MACE-MPA-0 (machine-learned potential) run on ordered Hf0.5Zr0.5Au (#99) finished: lowest optical phonon at the zone centre (negative if imaginary) = 89.10 cm⁻¹
GGA-PBEsol run on Zr8Pt2AgAu (I4/mmm), -0.8% biaxial strain in the (100) plane finished: volume = 19.9 Å³/atom
HISS run on SrLiBi (#109) finished: volume = 30.4 Å³/atom
PET-OMat-S (machine-learned potential) run on ZrPdGa (P-6m2) finished: volume = 17.5 Å³/atom
SevenNet-0 (machine-learned potential) run on BiAlO3 (#8) finished: highest zone-centre vibration of the computed cell = 741.7 cm⁻¹
HSE run on GaAl2N3 (#139) finished: calculated band gap = 4.04 eV [experimental value: GaAl2N3 (alloy, P63mc): band gap = 4.87 eV (film, optical transmittance and reflectance)]
GGA-PBEsol run on YAlSn (P-6m2), on the lattice of LaAlSn finished: lowest optical phonon at the zone centre (negative if imaginary) = -69.76 cm⁻¹
PET-OMat-S+D3(BJ) (machine-learned potential) run on Cd2Sn2BiAs3 (C2) (remark: without LO-TO splitting) finished: highest zone-center phonon = 213 cm-1
SevenNet-l3i5 (machine-learned potential) run on BaSrHf2O6 (R3) finished: bulk modulus = 109 GPa
HSE run on ordered AlAs0.4Sb0.6 (#160) finished: volume = 26.7 Å³/atom
GGA-PBEsol run on LaMoN3 (#26) finished: lowest optical phonon at the zone centre (negative if imaginary) = -147.3 cm⁻¹
HSEsol+SOC run on CaAg3Si2 (#65) finished: calculated band gap = 0.00 eV
LDA+U run on Na3UO4 (#139) finished: magnetic moment = 0.12 μB/atom
r²SCAN run on AlGaTe3 (#9), -1% biaxial strain in the (100) plane finished: volume = 32.0 Å³/atom
LDA (VWN) run on Y2O2Se (#164), +3.6% biaxial strain in the (0001) plane finished: calculated band gap = 2.22 eV
r²SCAN+rVV10 run on GaB2N2As (#156), on the lattice of GaB2N2P finished: density of states within about 0.4 eV of the Fermi level = 0.110 states/eV per atom
PET-MAD-S 1.6 (machine-learned potential) run on NiAs-type TiSe, +2% biaxial strain in the (11-20) plane, other dimensions held finished: energy relative to the unstrained cell = 11.76 meV/atom, mean in-plane stress, positive in tension = 5.313 GPa
HSE12 run on ZrTaAlC (#186) finished: density of states within about 0.2 eV of the Fermi level = 0.250 states/eV per atom
rVV10 run on H6S2IBr (#160) finished: formation energy = -0.29 eV/atom
HSE run on La2AsTe (R-3m), -0.5% biaxial strain in the (11-20) plane (remark: without LO-TO splitting) finished: highest zone-center phonon = 178 cm-1
r²SCAN run on Zr5VNb6 (#44) finished: mean distance from Zr to its 8 nearest neighbours = 2.977 Å
r²SCAN run on Cs2Mg2SnTe4 (#12) finished: mean distance from the Mg site to its 4 nearest neighbours = 2.824 Å
optB88-vdW run on SrAuCuSi2 (I-4m2), +1.6% uniaxial strain along [001] finished: density of states within about 0.2 eV of the Fermi level = 0.314 states/eV per atom, energy relative to the unstrained cell = 1.555 meV/atom, uniaxial stress, positive in tension = 1.736 GPa
AM05 run on ScGaAl2O6 (#160) finished: volume = 10.1 Å³/atom
PBEsol+U run on AlVO4 (#216) (remark: without LO-TO splitting) finished: highest zone-center phonon = 1032 cm-1
PET-OMat-S (machine-learned potential) run on B2AsP (#160), 2 + 2 superlattice finished: mean lattice thermal conductivity at 300 K = 256.7 W/(m K), lattice thermal conductivity across the c axis at 300 K = 325.9 W/(m K), lattice thermal conductivity along the c axis at 300 K = 118.5 W/(m K), mean lattice thermal conductivity at 300 K with a single isotope of each element = 273.9 W/(m K)
MACE-MPA-0 (machine-learned potential) run on ordered Sr0.5Ca0.5PtGa (#164) finished: shear modulus (Hill average) = 22.07 GPa, Young's modulus (Hill average) = 58.74 GPa, elastic constant C11 = 117.2 GPa, elastic constant C12 = 73.30 GPa, elastic constant C13 = 43.00 GPa, elastic constant C33 = 49.51 GPa
GGA-PBEsol run on Mg5Pt3 (#65) finished: volume = 16.4 Å³/atom
AM05 run on ordered ScTaSn0.75Ge0.25 (#107) finished: density of states within about 0.4 eV of the Fermi level = 0.748 states/eV per atom
HSEsol run on ScRh5 (#65) finished: volume = 14.0 Å³/atom
rMS-RPBEl run on HgZrPd (#129) finished: density of states within about 0.2 eV of the Fermi level = 0.540 states/eV per atom
vdW-DF2 run on TaW2MoAs4 (#25) finished: density of states within about 0.2 eV of the Fermi level = 0.644 states/eV per atom